DFT results

Q: What does PET-OMat-S+D3(BJ) (machine-learned potential) give for CdCl2 [R-3m] (+1% uniaxial deformation along [11-20])?
A: The energy relative to the unstrained structure is 0.340 meV atom⁻¹ and the stress along the uniaxial loading direction (positive for tension) is 0.419 GPa.

Task: estimate the rVV10 result for Ge4SSe2Te [Pm] (remark: doubtful).
Answer: electron effective mass 0.31 m₀

Q: What does PBE+D3(BJ) give for VSnS4 [P-3m1]?
A: The enthalpy of formation is -0.67 eV per atom.

Task: estimate the GGA-PBE result for CuCr2Se4 [Fd-3m].
Answer: net magnetic moment μ 0.74 μB/atom
When it is measured, the saturation moment per atom is 0.68 μB (5 K, magnetometry).

Q: What does MACE-MPA-0 (machine-learned potential) give for zinc blende GaP ((001)-plane biaxial strain: +1.6%)?
A: The energy relative to the unstrained structure is 3.963 meV atom⁻¹ and the avg. in-plane stress (+ = tension) is 1.890 GPa.

Task: estimate the rev-vdW-DF2 result for SnPtTe4 [P2/m] (-3% biaxial (010) strain at constant perpendicular cell length) (remark: doubtful).
Answer: D(E) averaged from about 0.2 eV below to about 0.2 eV above E_F 0.401 states/eV per atom

Q: What does PET-OMAD-S (machine-learned potential) give for TaC [P3m1]?
A: The enthalpy of formation is -0.06 eV per atom.
In the lab, TaC (Fm-3m) shows a formation enthalpy of -34.1 kcal/mol (298.15 K).

Q: What does PET-OMat-S (machine-learned potential) give for Na2NiCl4 [I4_1/amd] (+4.5% biaxial (001) strain at constant perpendicular cell length)?
A: The energy relative to the unstrained structure is 16.38 meV atom⁻¹ and the avg. in-plane stress (+ = tension) is 2.116 GPa.

Q: What does r2SCAN+D3(BJ) give for monoclinic InSe (remark: without LO-TO splitting)?
A: The highest-frequency Γ mode without LO–TO splitting is 222 cm⁻¹.
In the lab, InSe (γ (3R), R3m) shows a highest zone-centre phonon of 225 cm⁻¹ (single crystal, A1 nonpolar mode, Raman scattering).

Task: estimate the LAK result for α-cristobalite SiO2 [P41212].
Answer: calculated energy gap 5.94 eV
Experimentally, SiO2 (quartz, P3121) has a band gap of 9.0 eV (approximate).

Task: estimate the MACE-MPA-0 (machine-learned potential) result for BiAsO4 [I41/a].
Answer: enthalpy of formation -1.47 eV per atom
Experimentally, BiAsO4 (phase not stated) has a formation enthalpy of -795.21 kJ/mol (298.15 K).

Q: What does vdW-DF-cx give for AgAsBr4 [C2/m]?
A: The enthalpy of formation is -0.69 eV per atom.

Q: What does GGA-PBE give for Li2MgMn3O8 [R-3m]?
A: The highest spin magnetic moment among all atomic sites is 2.874 μB.
When Li2MgMn3O8 (cation-ordered cubic spinel, P4332) is measured, the ordered moment is 3 μB (powder, for Mn, 1.8 K, SQUID magnetisation isotherm up to 7 T).

Task: estimate the SCAN result for AgAlTe2 [I-42d] (+0.75% biaxial strain in the (001) plane).
Answer: electron effective mass 0.12 m₀

Task: estimate the GGA-PBE result for ScBiAl2O6 [R3] (-1.6% uniaxial deformation along [0001]).
Answer: lowest Γ-point phonon frequency excluding acoustic modes (imaginary reported as negative) 123.1 cm⁻¹, ε_∞ (isotropic average) 5.295, polarization-averaged long-wavelength refractive index 2.301 and n_e − n_o -0.018

Task: estimate the GW (G₀W₀@PBE) result for AgNO2 [Imm2] (+2.4% uniaxial strain along [100]).
Answer: calculated energy gap 3.14 eV

Task: estimate the r2SCAN+D3(BJ) result for ordered In0.5Al0.5Sb [P-4m2] (under 8 GPa pressure).
Answer: cell volume per atom 28.0 A^3/atom

Q: What does WC give for Al2Ni [P-3m1]?
A: The calculated energy gap is 0.00 eV.

Task: estimate the GGA-PBEsol result for ordered Zr0.5Ti0.5N [R-3m] (under 20 GPa pressure).
Answer: D(E) averaged from about 0.2 eV below to about 0.2 eV above E_F 0.365 states/eV per atom

Task: estimate the PET-MAD-S 1.6 (machine-learned potential) result for HfWTi2Si4 [Pm].
Answer: bulk modulus B 165 GPa

Task: estimate the GGA-PBE result for SrMgGe [F-43m] (using the CaMgGe cell parameters).
Answer: electron effective mass 0.44 m₀

Q: What does vdW-DF-cx give for PtSi [P213]?
A: The calculated energy gap is 0.00 eV.
In experiments on PtSi (phase not stated), the band gap is 0 eV (metallic, no gap).

Q: What does GGA-PBE give for Cs2TlGaCl3F3 [R3m]?
A: The cell volume per atom is 26.5 A^3/atom.

Q: What does mBJ give for Si3As3N [P6_3/m] ((0001)-plane biaxial strain: +3%)?
A: The calculated energy gap is 0.43 eV.